Computed values

With DFT (r2SCAN), we obtain for GdCrO3 (space group Pnma) an average volume per atom of 11.2 A^3/atom. When it is measured, the volume is 11.13 Å³/atom (diffraction).
Calculations on K2ZnTe2 (space group Imm2) with DFT (r2SCAN) yield an average volume per atom of 36.8 A^3/atom.
Calculations on tetragonal BaZnSbH (space group P4/nmm) (non-spin-polarized) with DFT (PBE) yield an average volume per atom of 24.1 A^3/atom.
With rev-vdW-DF2, we obtain for TlCdO2F (space group R-3m) an average volume per atom of 15.2 A^3/atom.
With r²SCAN+U, we obtain for rhombohedral Mg2FeRuO6 (space group R3) an average volume per atom of 10.3 A^3/atom.
Calculations on monoclinic Li2Fe4O7 (space group P21) with hybrid DFT (HSE06) yield an average volume per atom of 12.5 A^3/atom.
Calculations on rhombohedral SmAlO3 with DFT (PBE) yield an average volume per atom of 10.7 A^3/atom. As measured, SmAlO3 (Pnma) has a volume of 10.46 Å³/atom (diffraction).
Calculations on cubic Sr6InSbO2 (space group Fm-3m) with DFT (PBE) yield an average volume per atom of 27.8 A^3/atom.
With r²SCAN+rVV10, we obtain for triclinic LiV2F7 (space group P-1) an average volume per atom of 10.5 A^3/atom.
With DFT (r2SCAN), we obtain for tetragonal TiFe2Zn (space group I4/mmm) an average volume per atom of 13.2 A^3/atom.
Calculations on hexagonal Y4Ni2Ge3Si3 (space group P6/mmm) with DFT (r2SCAN) yield an average volume per atom of 19.0 A^3/atom.
With r²SCAN+U, we obtain for tetragonal CdNiF4 (space group P-421m) an average volume per atom of 13.1 A^3/atom.
With DFT (r2SCAN), we obtain for cubic Ba3BeS4 (space group I-43m) an average volume per atom of 26.0 A^3/atom.
Calculations on trigonal NaAg3Te2 (space group P-3m1) with HSEsol yield an average volume per atom of 31.1 A^3/atom.
Calculations on RbCaBrCl2 (space group P4mm) with r²SCAN+rVV10 yield an average volume per atom of 32.3 A^3/atom.
With r²SCANh, we obtain for Zn2SiS4 (space group P-42m) an average volume per atom of 20.2 A^3/atom.
Calculations on Rb2NaRhBr6 (space group P-3m1) with r²SCAN+rVV10 yield an average volume per atom of 31.4 A^3/atom.
With r²SCANh, we obtain for rhombohedral LiScS2 (space group R-3m) an average volume per atom of 17.9 A^3/atom.
With r²SCAN+D4, we obtain for triclinic Si3I3Br4 (space group P-1) an average volume per atom of 37.3 A^3/atom.
With DFT (r2SCAN), we obtain for RbH2AsO4 (space group Fdd2) an average volume per atom of 14.3 A^3/atom.
With r²SCAN+rVV10, we obtain for cubic Rb2CuRhI6 (space group Fm-3m) an average volume per atom of 33.8 A^3/atom.
Calculations on NaSiAsO5 (space group P1) with DFT (r2SCAN) yield an average volume per atom of 10.2 A^3/atom.
With r²SCAN+rVV10, we obtain for monoclinic GeC4F3 (space group P2) (non-spin-polarized) an average volume per atom of 11.9 A^3/atom.
With DFT (r2SCAN), we obtain for PbVO(BO3) (space group Pnma) an average volume per atom of 12.6 A^3/atom.
With DFT (r2SCAN), we obtain for A15 V3Sn (space group Pm-3n) (non-spin-polarized) an average volume per atom of 15.0 A^3/atom. Experiment gives V3Sn (Pm-3n) a volume of 15.39 Å³/atom (diffraction).
Calculations on cubic Ba2AuAs (space group Fm-3m) with DFT (PBE) yield an average volume per atom of 32.2 A^3/atom.
Calculations on RbCuMnF6 (space group P-1) with DFT (r2SCAN) yield an average volume per atom of 15.2 A^3/atom.
Calculations on cubic HfRu3B (space group Pm-3m) with DFT (PBE) yield an average volume per atom of 13.9 A^3/atom.
With r²SCAN+rVV10, we obtain for monoclinic Ga2SO2(SO4)2F2 (space group Cm) an average volume per atom of 13.7 A^3/atom.
Calculations on AgBiTe2 (space group P3m1) with DFT (PBEsol) yield an average volume per atom of 31.8 A^3/atom. As measured, AgBiTe2 (P-3m1) has a volume of 29.89 Å³/atom (diffraction).
With r²SCAN+rVV10, we obtain for tetragonal RbZn4SiSb2 (space group P4/mmm) an average volume per atom of 23.8 A^3/atom.
Calculations on Ni2MnGa (space group Fm-3m) with DFT (PBE) yield an average volume per atom of 12.2 A^3/atom.